Computed values

According to GGA-PBE, a sheet of InSe has an IP of 5.44 eV.
At the GGA-PBEsol level, NaYOS(112̄0) surface [P3m1] (8.5 Å film) shows an IP of 4.84 eV.
According to HSE06@PBE, a two-dimensional (2D) nanosheet of GaInSeTe [P3m1] (3 layers) (remark: doubtful) has an IP of 5.26 eV.
At the GGA-PBE level, PbHCl(112̄0) surface [P6₃/mmc] (7.8 Å film) shows an IP of 4.35 eV.
According to SCAN, a two-dimensional (2D) nanosheet of ordered W₀.₅Mo₀.₅O₃ [Pm] (2 layers) (remark: doubtful) has an IP of 8.07 eV.
At the GGA-PBE level, Bi₂Sb₂Se₃Te₃(010) surface [Cm] (8.4 Å film) shows an IP of 5.19 eV.
According to r²SCAN, Mg₃SSe₂(100) surface [I4̄m2] (4.1 Å film) has an IP of 6.40 eV.
At the HSE level, ordered Mg₀.₅Cd₀.₅Se(112̄0) surface [R3m] (8.5 Å film) shows an IP of 6.63 eV.
According to LAK, a (100) film of HfO2 (about 10 Å thick) has an IP of 7.59 eV.
At the GGA-PBE level, the (11-20) surface of Al2AsSb [P3m1] (8.4 Å film) shows an IP of 5.14 eV.
According to GGA-PBE, the (010) surface of In3P2Sb [Imm2] (13.1 Å film) has an IP of 4.60 eV.
At the GGA-PBEsol level, ZnHgSSe(112̄0) surface [P3m1] (4.1 Å film) shows an IP of 5.94 eV.
According to r2SCAN+rVV10, a (110) thin film of AlSb (aluminum antimonide) (about 13 Å thick, with P for the outermost Sb) has an IP of 5.14 eV.
At the GGA-PBEsol level, the (100) surface of Sr2MgB2O6 [C2/m] (12.0 Å film) shows an IP of 4.44 eV.
At the PBE+D3(BJ) level, a two-dimensional (2D) nanosheet of TeSeO₆ [C2] (1 layer) shows an IP of 9.13 eV.
According to PBE+D3(BJ), a (100) thin film of Mg₂Ge₃O₈ (about 10 Å thick (on the ordered crystal's own axes)) has an IP of 5.49 eV.
Measurements on WS2 (R3m) find an ionisation energy of 5.74 eV (film, 1 layer). At the HSE06@PBE level, a two-dimensional (2D) nanosheet of rhombohedral WS₂ (2 layers) (remark: doubtful) shows an IP of 5.48 eV.
According to LDA, the (100) surface of Ga3N2As [Imm2] (5.1 Å film) has an IP of 5.40 eV.
According to LDA, a sheet of Sn2SSe [Pmc21] (2 layers) (remark: doubtful) has an IP of 4.54 eV.
According to HSE, KO₃Br(112̄0) surface [R3m] (9.1 Å film) has an IP of 7.53 eV.
At the SCAN level, cubic LaOF(110) surface [F4̄3m] (10.2 Å film) shows an IP of 4.92 eV.
According to AM05, a (112̄0) thin film of ordered Cd₀.₅Hg₀.₅Te (about 7 Å thick ({110} on the underlying cubic axes)) has an IP of 5.09 eV.
According to GGA-PBEsol, ZnSiCS(112̄0) surface [R3m] (6.6 Å film) has an IP of 5.02 eV.
According to HSE, ordered Hf₀.₅Ti₀.₅O₂(010) surface [Pc] (15.8 Å film) has an IP of 8.98 eV.
At the GGA-PBEsol level, ZrGeTe₄(110) surface [Cmc2₁] (11.5 Å film) shows an IP of 4.76 eV.
According to r2SCAN+D3(BJ)-ATM, the (110) surface of IrO2 [Pa-3] (3.4 Å film) has an IP of 5.06 eV.
At the PBE+D3(BJ) level, a two-dimensional (2D) nanosheet of SnZnSe₂ (tin zinc selenide) [R3m] (3 layers) (remark: doubtful) shows an IP of 4.01 eV.
At the r²SCAN level, ZrSiC₂(101̄0) surface [P6₃mc] (11.4 Å film) shows an IP of 2.95 eV.
According to GGA-PBEsol, the (11-20) surface of MgZnNF [P-6m2] (3.5 Å film) has an IP of 5.23 eV.
At the LDA level, ordered GeS₀.₂Te₀.₈(010) surface [Cm] (4.1 Å film) shows an IP of 4.72 eV.
At the LDA level, the (010) surface of BAlN2 [Pmn21] (10.1 Å film) shows an IP of 4.83 eV.
At the RPBE+D3 level, a two-dimensional (2D) nanosheet of BiSbSeTe₂ [R3m] (1 layer) (remark: doubtful) shows an IP of 5.64 eV.